Computed values

| formula | space group | system | functional | remark | result | expt. |
|---|---|---|---|---|---|---|
| gallium(III) antimonide | - | (110) surface plane, GaSb termination above GaSb, from the bulk band edges | r²SCAN+rVV10 | - | VBM depth below vacuum 4.65 eV | ionisation energy = 4.91 eV ((110) face) |
| Y3Mg3AgAu2 | P-62m | (11-21) surface plane, 2 Au termination above 2 Y | r²SCAN | - | workfunction 3.52 eV | - |
| erbium(III) hydroxide | P6_3/m | (10-11) surface plane, half a plane of H termination above O, half a plane of H and O, from the bulk band edges | r²SCAN | 4f levels left out | VBM depth below vacuum 5.27 eV | - |
| alpha-AgGaO2 | R-3m | N on O's site | HSE | - | (0/−1) level relative to the valence band maximum 0.63 eV; (0/−1) level's depth below the conduction band minimum 1.39 eV | - |
| LaInIrO6 | P-31c | (10-10) surface plane, In (out of InIrO2) termination above 2 O, IrO2 (out of InIrO2), 2 O, 2 La, 2 O and InIrO2, from the bulk band edges | r²SCAN | - | VBM depth below vacuum 5.50 eV | - |
| La4NS3Cl3 | P6_3mc | neutral V_{S}, S-rich chemical potentials | r²SCAN | - | formation enthalpy 4.68 eV | - |
| Na2LiGaAs2 | Cmce | (130) surface plane, Na termination above As, Na, LiGa, As, Na and As | r²SCAN | - | calculated surface band gap 1.16 eV | - |
| γ-TCP | - | (10-11) surface plane, half a plane of Ca termination above Ca and O, from the bulk band edges | r²SCAN | - | CBM depth below vacuum -0.81 eV | - |
| CdZn3Te4 | P-43m | interstitial Zn | HSE | - | (+2/+1) level relative to the valence band maximum 1.28 eV; (+2/+1) level's depth below the conduction band minimum 0.76 eV; (+1/0) level relative to the valence band maximum 1.57 eV; (+1/0) level's depth below the conduction band minimum 0.47 eV | - |
| LiAsF6 | R-3 | self-trapped hole | r²SCAN | - | trapping energy E_trap 1.85 eV; E_t − E_v 4.66 eV; lattice distortion energy 2.81 eV; migration barrier 0.19 eV | - |
| beta-trisilicon tetranitride | - | O_{i}-C_{Si} pair | HSE | C_Si–O_i(-4) can rearrange into a lower defect; some electrons of C_Si–O_i(-4) may be the host's own; C_Si–O_i(-4) may not be converged; C_Si–O_i can rearrange into a lower defect; the host may rearrange around O_i(-2) | binding energy of the complex (energy cost of separating the pair) for C_{Si}^-2 + O_{i}^-2 → (C_{Si}-O_{i})^-4 -0.91 eV | - |
| C14H9CuNO5 | P2_1 | (100) surface plane, H (out of C3H3) termination above H (out of CH), 2 C (out of C3H2), H, CH2 (out of C3H2), N, C, C (out of CH), C3H2 (out of C3H3) and C | r²SCAN+rVV10 | - | energy per unit area to cleave the crystal 28.4 meV Å⁻²; occupied surface-state energy referenced to the valence band top 0.12 eV; direction-averaged surface stress (tensile positive) 0.3 N/m | - |
| monoclinic ZrO2 | P21/c | La on Zr's site next to La on Zr's site | HSE | - | binding energy of the complex (energy cost of separating the pair) for La_{Zr}^-1 + La_{Zr}^-1 → (La_{Zr}-La_{Zr})^-2 -0.05 eV | - |
| pseudobrookite-type magnesium dititanate | - | (001) surface plane, O termination above TiO, from the bulk band edges | r²SCAN | - | VBM depth below vacuum 7.36 eV | - |
| InPS4 | I-4 | Zn on In's site | r²SCAN with HSE06 band edges | - | unpaired electron number in the q = +1 state 0.00; unpaired electron number in the q = 0 state 1; unpaired electron number in the q = -1 state 0.00 | - |
| MgZn2O3 | Imm2 | interstitial H | HSE | - | (+1/0) level relative to the valence band maximum 3.14 eV; (+1/0) level's depth below the conduction band minimum 0.06 eV | - |
| Ca2Ir5B4 | Fmmm | (111) surface plane, half a plane of Ir termination above Ca | r²SCAN | - | direction-averaged surface stress (tensile positive) 1.4 N/m | - |
| SrNi2P2 | I4/mmm | magnesium dissolved at low concentration | r²SCAN | it replaces Ni | heat of solution ΔH_sol at the solubility limit 1.22 eV; change in volume on solute incorporation 7.4 Å³ per solute atom | - |
| tetragonal yttrium sulfide fluoride | - | F_{i}, growth conditions most conducive to defect formation | r²SCAN with HSE06 band edges | - | E_form (E_F at midgap) 2.63 eV | - |
| samarium dihydride | Fm-3m | neutral V_{Sm}, Sm-rich chemical potentials | r²SCAN | - | formation enthalpy 3.75 eV | - |
| Ba2YGaTe5 | Cmc21 | - | r²SCAN+rVV10 | - | energy above the ground-state hull 0.0 meV/atom; cohesive energy (E_coh) 4.26 eV atom⁻¹; mass density 5.58 g/cm^3; ΔH_f (incl. SOC) -1.544 eV atom⁻¹ | - |
| Sc8Se | P-62m | (10-10) surface plane, half a plane of Sc2Se termination above Sc | r²SCAN | - | direction-averaged surface stress (tensile positive) 0.5 N/m | - |
| TmRh3C | Pm-3m | (110) surface plane, half a plane of Rh termination above TmRhC | r²SCAN | - | surface energy γ 2.09 J/m2 | - |
| Ti2Rh6B | Fm-3m | (110) surface plane, 2 Rh termination above Ti2Rh2B | r²SCAN | - | surface energy γ 2.75 J/m2 | - |
| Ca6HfO8 | Fm-3m | self-trapped hole (STH) | r²SCAN | - | trapping energy E_trap 0.51 eV; E_t − E_v 1.53 eV; lattice distortion energy 1.02 eV | - |
| CdSnSbP | Cc | V_{Cd} | r²SCAN+rVV10 with HSE06 band edges | further charges may be stable | ZPL for capture of a valence-band hole (initial charge state -1) 0.33 eV; lattice reorganization energy λ (h⁺ capture, initial q = -1) 0.16 eV | - |
| IrPt3Si4 | Pm | (100) surface plane, Si termination above IrPt, Si and Si | r²SCAN | - | workfunction 5.14 eV | - |
| InSb2S4Cl | C2/m | Mg_{In}, growth conditions most conducive to defect formation | r²SCAN+rVV10 with HSE06 band edges | - | E_form (E_F at midgap) 0.63 eV | - |
| SiGe | - | Li migration by the interstitial mechanism, ordered zinc-blende, charge +1 | HSE | - | migration barrier in all three dimensions 0.56 eV | - |
| BaTi6O13 | P-1 | (100) surface, ending in O over O and TiO | r²SCAN | - | surface energy γ 0.78 J/m2 | - |
| ordered GeTe0.25Se0.75 | Pmn2_1 | (110) surface plane, half a plane of Te termination above Ge | r²SCAN+rVV10 | - | direction-averaged surface stress (tensile positive) 0.3 N/m | - |
| Dy2Pd2In | P4/mbm | (110) surface, ending in Dy over 2 In | r²SCAN | - | workfunction 3.46 eV | - |